Computed values

CdMoO₆Te (P4̄2₁m, #113) by r2SCANh -> calculated least direct gap 4.40 eV [measured: band gap 3.59 eV (tetragonal)]
CsCl-type BrTl, cell and ions relaxed in r2SCAN+rVV10 by G0W0 from PBE -> calculated least direct gap 3.03 eV [measured: smallest direct gap 3.02 eV (CsCl structure, 4.2 K, X6+ to X6-)]
BrSSb (Pnma, #62) by r2SCAN -> calculated least direct gap 2.13 eV [measured: band gap 2.22 eV (SbSI type)]
Li₂O₆TeW (P2₁/c, #14), at the r2SCAN geometry by PBE0 -> calculated least direct gap 5.67 eV
ClO₈Pb₂Se₂V (P2₁, #4) by r2SCAN+rVV10, corrected for spin-orbit coupling -> calculated least direct gap 1.60 eV
AgSbO3 (Fd-3m) by PBEsol -> calculated least direct gap 0.20 eV [measured: optical gap 2.3 eV (at room temperature, by spectroscopic ellipsometry, on a polished pressed pellet)]
baghdadite (Ca₃O₉Si₂Zr) by r2SCAN0 -> calculated least direct gap 7.71 eV
orthorhombic GaLiS₂, at the r2SCAN geometry by r2SCAN0 -> calculated least direct gap 5.26 eV [measured: band gap 4.15 eV (orthorhombic Pna21, single crystal, optical absorption)]
Cu₃LiS₄Ti (P4̄3m, #215) by HSE06 -> calculated least direct gap 3.05 eV
Cs₂F₆Hf (P3̄m1, #164) by PBEsol -> calculated least direct gap 7.40 eV
BiPS₄ (Ibca, #73) by r2SCANh -> calculated least direct gap 2.46 eV
Li2ZrF6 (P-31m) by revPBE -> calculated least direct gap 6.80 eV
Cs2Cd3Te4 (Ibam) by BEEF-vdW -> calculated least direct gap 1.59 eV [measured: band gap 2.45 eV (single crystal, direct, undoped)]
NaGe3P3 (Pmc21) by r2SCAN -> calculated least direct gap 1.71 eV
SrAl2O4 (P21) by B3LYP -> calculated least direct gap 6.28 eV [measured: band gap 6.5 eV]
GdScO3 (Pnma), on the r2SCAN structure by r2SCAN0 -> calculated least direct gap 7.37 eV